{"formula": "In2Sc3Al3N8", "sg": "Pm, #6", "xc": "DFT (LDA)", "remark": "doubtful: it includes the strain energy of another functional's geometry", "formation energy [eV per atom]": -1.3}
{"formula": "Ba2LaNbO6", "sg": "C2/m, #12", "case": "-2.4% biaxial strain in the (001) plane", "xc": "DFT-r2SCAN", "average electron effective mass [m₀]": 0.82}
{"formula": "galena (PbS)", "sg": "Fm-3m", "case": "at 3 GPa", "xc": "GW (G₀W₀@PBE)", "calculated bandgap [eV]": 0.5, "lab value": "PbS (Fm-3m) at ambient pressure: band gap = 0.41 eV (bulk)"}
{"formula": "Cs2LiVO4", "sg": "Cmc21", "case": "-1% biaxial strain in the (001) plane", "xc": "DFT-PBEsol", "calculated bandgap [eV]": 4.0, "lab value": "Cs2LiVO4 (Cmc21): optical gap = 3.7 eV (at an unstated temperature, by diffuse reflectance, on a polycrystalline sample)"}
{"formula": "Ba2InNbO6 (barium indium niobate)", "sg": "P4/mmm, #123", "case": "+1% biaxial strain in the (001) plane", "xc": "revPBE", "remark": "doubtful", "mh* (harmonic average over directions) [m₀]": 0.655}
{"formula": "PbFe2HfO6", "sg": "R3, #146", "xc": "mBJ", "total magnetic moment per atom [μB per atom]": 0.0}
{"formula": "Cs2LiSbBr6", "sg": "P4/mmm, #123", "xc": "DFT-PBEsol", "mean atomic volume [Å^3/atom]": 34}
{"formula": "RbInZr2O6", "sg": "I-42m, #121", "case": "at 4 GPa", "xc": "DFT-PBE", "lowest zone-centre optic mode frequency (negative when imaginary) [cm-1]": -145.8}
{"formula": "Hf2ZrSnO8", "sg": "Pmm2, #25", "xc": "DFT-PBE", "remark": "doubtful", "mh* (harmonic average over directions) [m₀]": 1.481}
{"formula": "Pb2SnS3", "sg": "P-3m1, #164", "xc": "DFT-PBEsol", "density ρ [g/cm^3]": 6.959, "mean nearest-neighbor separation [Å]": 2.913, "a [Å]": 4.136, "c [Å]": 10.14, "avg. NN distance at the Pb site (6 neighbors) [Å]": 2.947}
{"formula": "AuCdSn2", "sg": "P-3m1", "case": "+3% biaxial strain in the (10-10) plane", "xc": "DFT-r2SCAN", "DOS near EF (about ±0.2 eV) [states/eV per atom]": 0.346}
{"formula": "HfTi4V2N7", "sg": "R3m", "xc": "PET-OMat-S (machine-learned potential)", "G_VRH [GPa]": 147.3, "VRH-averaged elastic modulus E [GPa]": 371.8, "C11 [GPa]": 438.5, "C12 [GPa]": 152.7, "C13 [GPa]": 182.6, "C33 [GPa]": 428.2}